DFT results

[PBEsol] TlPbBr3 (space group No. 221): bulk modulus K = 23 GPa
[MACE-MPA-0 (machine-learned potential)] RbZnScN2 (space group No. 115): bulk modulus K = 49 GPa
[Stillinger-Weber (force field)] CdHg4Te5 (space group I-4m2): bulk modulus K = 42 GPa
[PBEsol] cubic antiperovskite Ca3SbN: bulk modulus K = 62 GPa
[r2SCAN] cinnabar-type mercury selenide (space group No. 154): bulk modulus K = 16 GPa [expt.: HgSe (F-43m): bulk modulus = 51.66 GPa (ultrasonic elastic constants)]
[CHGNet 0.3.0 (machine-learned potential)] β-Si3N4 (space group P63/m): bulk modulus K = 192 GPa [expt.: bulk modulus = 234 GPa (β, ceramic, hot-pressed, textured)]
[PBE] In2BPAs2 (space group No. 119): bulk modulus K = 67 GPa
[MACE-MPA-0+D3(BJ) (machine-learned potential)] LuInAl2O6 (space group No. 8): bulk modulus K = 148 GPa
[PET-MAD-S 1.6 (machine-learned potential)] ordered NbAs0.5P0.5 (space group No. 44): bulk modulus K = 163 GPa
[r2SCAN] wurtzite aluminum antimonide: bulk modulus K = 56 GPa [expt.: AlSb (zincblende, F-43m): bulk modulus = 57 GPa (EDXD)]
[PBEsol] LiSbSe2 (space group No. 166): bulk modulus K = 43 GPa
[SevenNet-l3i5+D3(BJ) (machine-learned potential)] ordered In0.5Al1.5O3 (space group No. 146): bulk modulus K = 209 GPa
[SevenNet-0 (machine-learned potential)] ZrVSi4 (space group No. 13): bulk modulus K = 152 GPa
[PBEsol] GeSi7 (space group P-4m2): bulk modulus K = 88 GPa
[MACE-MPA-0+D3(BJ) (machine-learned potential)] wurtzite cadmium telluride (space group No. 186): bulk modulus K = 38 GPa [expt.: CdTe (F-43m): bulk modulus = 42.4 GPa]
[EAM (force field)] Ti2TaWCo8 (space group No. 160): bulk modulus K = 184 GPa
[MACE-MPA-0+D3(BJ) (machine-learned potential)] Zr3Si3N8 (space group No. 146): bulk modulus K = 146 GPa
[PET-OMat-S (machine-learned potential)] Ag3Cl2Br (space group Immm): bulk modulus K = 40 GPa
[MACE-MPA-0 (machine-learned potential)] LaMnCu (space group Imma) (remark: not the ground state): bulk modulus K = 56 GPa
[PBE] rock-salt tantalum carbide (space group No. 225): bulk modulus K = 326 GPa [expt.: bulk modulus = 330 GPa]
[PET-OMAD-S (machine-learned potential)] MoN2 (space group P63/mmc): bulk modulus K = 319 GPa [expt.: MoN2 (3-layer polytype, R3m): bulk modulus = 77 GPa (powder, 300 K, synchrotron XRD in diamond-anvil cell)]
[GFN1-xTB (tight binding)] SnGe11 (space group No. 156): bulk modulus K = 68 GPa
[MACE-MPA-0 (machine-learned potential)] CTiO4 (space group F-43m): bulk modulus K = 131 GPa
[GFN1-xTB (tight binding)] GaB4N5 (space group No. 160): bulk modulus K = 291 GPa